MgMoAu2 (P4/mmm)
functional: BLYP
D(E) averaged from about 0.2 eV below to about 0.2 eV above E_F: 0.529 states/eV per atom
Fermi-surface average of v_F: 4.996 10⁵ m/s

YNi3Al2 (Cmmm, No. 65)
functional: r2SCAN
D(E) averaged from about 0.2 eV below to about 0.2 eV above E_F: 0.718 states/eV per atom
Drude plasma energy ħω_p averaged over directions: 5.167 eV
product of resistivity and electron mean free path, averaged over directions: 9.234 10⁻¹⁶ Ω m²

LaPdAs (I41md, No. 109)
functional: r2SCAN
D(E) averaged from about 0.2 eV below to about 0.2 eV above E_F: 0.374 states/eV per atom

V5Ir (Cmmm, No. 65)
functional: HSE06
D(E) averaged from about 0.2 eV below to about 0.2 eV above E_F: 0.526 states/eV per atom

Ru2CuAl3 (Cmmm), at 2.5 GPa
functional: SOGGA
D(E) averaged from about 0.2 eV below to about 0.2 eV above E_F: 0.312 states/eV per atom

TiTa2W3 (P4/mmm, No. 123)
functional: PBEsol
D(E) averaged from about 0.2 eV below to about 0.2 eV above E_F: 1.032 states/eV per atom
G_VRH: 68.35 GPa
Young's modulus (Voigt–Reuss–Hill average): 187.3 GPa
elastic stiffness coefficient c11: 348.0 GPa
elastic stiffness coefficient c12: 185.3 GPa
elastic stiffness coefficient c13: 189.2 GPa

Sn2Pb3Si3 (Cmm2, No. 35)
functional: r2SCAN
D(E) averaged from about 0.2 eV below to about 0.2 eV above E_F: 0.107 states/eV per atom
G_VRH: 23.68 GPa
Young's modulus (Voigt–Reuss–Hill average): 60.74 GPa
Poisson's ratio from the Hill-averaged bulk and shear moduli: 0.283
polycrystalline P-wave velocity: 3.514 km s⁻¹
polycrystalline shear wave velocity: 1.935 km s⁻¹

V2Sn (I4/mmm, No. 139), -1% biaxial strain parallel to (100)
functional: WC
D(E) averaged from about 0.2 eV below to about 0.2 eV above E_F: 0.692 states/eV per atom
Fermi-surface average of v_F: 3.147 10⁵ m/s

cubic Laves phase NbCr2, +1.6% [001] uniaxial strain, lateral dimensions fixed
functional: LAK
D(E) averaged from about 0.2 eV below to about 0.2 eV above E_F: 0.928 states/eV per atom
elastic strain energy: 3.145 meV per atom
uniaxial stress (tension positive): 4.522 GPa

B1 TaC, -1.5% [111] uniaxial strain
functional: HSE06
D(E) averaged from about 0.2 eV below to about 0.2 eV above E_F: 0.256 states/eV per atom
Fermi-surface average of v_F: 11.64 10⁵ m/s
elastic strain energy: 3.944 meV per atom
uniaxial stress (tension positive): -7.768 GPa

SrAuSi3 (I4mm)
functional: HSE06
D(E) averaged from about 0.2 eV below to about 0.2 eV above E_F: 0.188 states/eV per atom

Ti3RuAl2 (P4/mmm, No. 123)
functional: LDA
D(E) averaged from about 0.2 eV below to about 0.2 eV above E_F: 1.083 states/eV per atom

IrSnTe4 (C2/m, No. 12), +1.5% [001] uniaxial strain
functional: HSE06
D(E) averaged from about 0.2 eV below to about 0.2 eV above E_F: 0.352 states/eV per atom
elastic strain energy: 1.891 meV per atom
uniaxial stress (tension positive): 1.475 GPa

Mg4Pd3In (P4/mmm, No. 123)
functional: SCAN+rVV10
D(E) averaged from about 0.2 eV below to about 0.2 eV above E_F: 0.321 states/eV per atom

Co2FeAl (Fm-3m)
functional: HSE06
D(E) averaged from about 0.2 eV below to about 0.2 eV above E_F: 0.393 states/eV per atom
spin polarization P close to the Fermi level: -28.87 %
maximum atom-resolved spin moment: 3.173 μB
measured: CoFe0.5Al0.5 (Pm-3m): ordered moment 2.68 μB (film, 10 nm, for Fe, 300 K, XMCD sum rules)

Rb2TaCl3F (Immm, No. 71)
functional: r2SCAN
D(E) averaged from about 0.2 eV below to about 0.2 eV above E_F: 0.601 states/eV per atom